With MACE-MPA-0 (machine-learned potential), we obtain for RbLiSO₄ [#216] a lowest optical-branch frequency at the BZ center (negative for an imaginary mode) of -79.80 cm^-1.

With HSE, we obtain for Sc₃Bi₂Te [#12] a computed E_gap of 0.00 eV.

With BEEF-vdW, we obtain for MoNi4 [R-3m] an atomic volume of 12.2 Å^3/atom. In experiments on MoNi4 (I4/m), the volume is 11.66 Å³/atom (diffraction).

Calculations on PbGe₈Si₃ [#156] with GGA-PBEsol (remark: without LO-TO splitting) yield a highest phonon wavenumber at q = 0 (without LO–TO splitting) of 378 cm^-1.

With GGA-PBEsol, we obtain for PbCd₅Te₃S₃ [#1] a CBM effective mass of 0.17 m₀.

Calculations on TiV₂Sn [#40] with SevenNet-0 (machine-learned potential) (remark: doubtful: the cell is unstable against strain in DFT) yield a Voigt–Reuss–Hill shear modulus of 43.47 GPa, an E_Hill of 118.1 GPa, a polycrystalline Poisson's ratio ν (Hill average) of 0.359, a longitudinal wave velocity of the polycrystalline aggregate of 5.330 km s⁻¹, a transverse sound velocity vt of the polycrystalline aggregate of 2.502 km s⁻¹ and an elastic Debye temperature θD of 332.4 K.

With TM, we obtain for wurtzite BP an atomic volume of 11.5 Å^3/atom. Measurements on BP (F-43m) find a volume of 11.68 Å³/atom (diffraction).

Calculations on Ta₂NbGa₂ [#127] (on the lattice of Ta2NbSi2) with HSE yield a computed E_gap of 0.00 eV.

Calculations on enargite-type Cu₃PS₄ (+1.6% biaxial strain in the (001) plane) with PET-MAD-S 1.6 (machine-learned potential) yield an atomic volume of 17.6 Å^3/atom. In experiments on unstrained Cu3PS4 (Pmn21), the volume is 17.52 Å³/atom (diffraction).

Calculations on ScNbCo4 [F-43m] (+2% biaxial strain in the (110) plane) with r²SCAN yield an atomic volume of 12.9 Å^3/atom.

With GGA-PBEsol, we obtain for TaNb₂Pd₆Al₃ [#65] a formation energy of -0.63 eV per atom.

Calculations on TiHfNi [#69] with GGA-PBEsol yield a lowest optical-branch frequency at the BZ center (negative for an imaginary mode) of 91.43 cm^-1, a total EPC strength λ of 0.605 and an average distance an electron travels between collisions at 300 K of 1.887 nm.